Compound & Symmetry & System & Functional & Remark & Result & measured \\
\hline
trigonal Ti3Nb3Al2C4 & P3m1 & - & DFT-PBEsol & - & density of states within about 0.4 eV of the Fermi level 0.324 states/eV per atom & - \\
Ca2TiMnO6 & P4/mmm & - & DFT (LDA) & - & net magnetic moment 0.3 μB/atom & - \\
KO & P-62m & - & DFT-PBEsol & - & mean electron effective mass 0.84 m_e & - \\
rhombohedral BaPbF4 & R-3m & - & DFT-PBE & - & volume 19 Å³/atom & - \\
rhombohedral bismuth oxytelluride (Bi2O2Te) & R-3m & - & PBE+D3(BJ) & - & volume 22 Å³/atom & - \\
monoclinic Ce3SnO8 & C2/m & - & DFT-PBEsol & doubtful & hole mass (harmonic mean over directions) 2.339 m_e & - \\
CuPt-ordered InAlP2 & R3m & - & PBE+D3 & - & mean electron effective mass 0.33 m_e & - \\
14H-silicon carbide & - & (0001) biaxial strain, ε = +0.8% & PBE+D3(BJ) & - & mean electron effective mass 0.46 m_e & unstrained SiC (α, P63mc): electron mass 0.6 m_e (averaged effective mass) \\
trigonal AuBiS2 & P3m1 & P = 6 GPa & DFT-PBE & - & computed band gap 0.0 eV & - \\
SnGeO4 & Cmmm & - & SevenNet-0 (machine-learned potential) & without LO-TO splitting & highest zone-center phonon frequency 757 cm-1 & - \\
Bi3SbTe6 & R3m & -1.5% biaxial strain in the (0001) plane & HSE03 & - & computed smallest direct gap 0.668 eV & - \\
aluminum chloride (AlCl3) & - & 2D slab, biaxially strained in plane by -1% & DFT-PBEsol & - & computed smallest direct gap 5.583 eV & - \\
monoclinic MgZnO2 & Cm & +2% [100] uniaxial strain & DFT-PBE & - & lattice constant a 12.11 Å; lattice constant b 3.283 Å; lattice constant c 7.700 Å; density 4.090 g/cm³; mean distance to the nearest neighbour 1.994 Å; shortest distance from Zn to its first shell of neighbours 1.997 Å & - \\
monoclinic GeSiO4 & P21 & fixed SnSiO4 cell & HSE06@PBE & - & computed smallest direct gap 5.808 eV & - \\
monoclinic PdNiTe4 & P2/m & - & DFT (LDA) & - & density of states within about 0.2 eV of the Fermi level 0.485 states/eV per atom & - \\
hexagonal tin antimonide (SnSb) & P6/mmm & - & DFT-PBEsol & - & density of states within about 0.2 eV of the Fermi level 0.506 states/eV per atom; mean Fermi velocity 13.65 10⁵ m/s & - \\
tetragonal SrMnBi2 & I-4m2 & +0.75% [110] uniaxial strain & DFT-PBEsol & - & largest spin moment on one atom 3.721 μB; energy relative to the unstrained cell 0.370 meV/atom; uniaxial stress, positive in tension 0.611 GPa & unstrained SrMnBi2 (I4/mmm): ordered moment 3.75 μB (single crystal, for Mn, 10 K, single-crystal neutron diffraction) \\
tetragonal BaAl4 & I4/mmm & (001) biaxial strain, ε = +4.5% & r²SCAN+D3(BJ) & - & volume 25 Å³/atom & - \\
orthorhombic perovskite barium metaplumbate & - & starting space group Imma & MACE-MPA-0 (machine-learned potential) & - & energy relative to the Pm-3m structure -21.75 meV/atom & - \\
monoclinic Hf3ZrS8 & C2/m & - & HSE06@PBE & - & computed band gap 1.7 eV & - \\
PtAsF & - & 2D slab, uniaxial strain ε_yy = +3%, y in-plane and ⊥ shortest lattice vector & DFT-HSE06 & doubtful & ionization energy 6.7 eV & - \\
monoclinic SbNb2VO10 & Pm & - & DFT-r2SCAN & - & formation energy -2.4 eV/atom & - \\
delta-AuSn & P63/mmc & -2% uniaxial strain along [1-100] & PET-OMAD-S (machine-learned potential) & - & volume 22 Å³/atom & unstrained AuSn (P63/mmc): volume 22.35 Å³/atom (diffraction) \\
ScNbO4 & P-4m2 & - & WC & doubtful: it includes the strain energy of another functional's geometry & formation energy -3.0 eV/atom & - \\
WO2 & P63/mmc & - & r²SCAN+rVV10+SOC & - & computed band gap 1.2 eV & - \\
Co2WMoO8 & P2 & - & DFT-PBE & - & lattice constant a 4.649 Å; lattice constant b 5.717 Å; lattice constant c 4.954 Å; density 6.629 g/cm³; mean distance to the nearest neighbour 1.892 Å; β of the conventional cell 90.56 ° & - \\
orthorhombic In2GaSb3 & Imm2 & -3% [010] uniaxial strain & DFT-PBEsol & - & volume 32 Å³/atom & - \\
GaHfAs2F & P-6m2 & - & DFT-PBE & - & volume 21 Å³/atom & - \\
orthorhombic Sc4Os2InAl & Pmmm & - & PET-OMat-S (machine-learned potential) & - & volume 19 Å³/atom & - \\
alpha-stannous pyrophosphate & - & (001) biaxial strain, ε = +1.5% & PBE0@PBE & - & computed band gap 5.1 eV & - \\
WMoS2Se2 & - & 2D slab & DFT-PBEsol & - & electron affinity 3.8 eV & - \\
tetragonal SrPbNb2O6 & P4/mmm & - & DFT-PBE & - & density 7.091 g/cm³; mean distance to the nearest neighbour 2.197 Å; lattice constant a 4.066 Å; lattice constant c 8.166 Å; mean distance from the Nb site to its 6 nearest neighbours 2.036 Å & - \\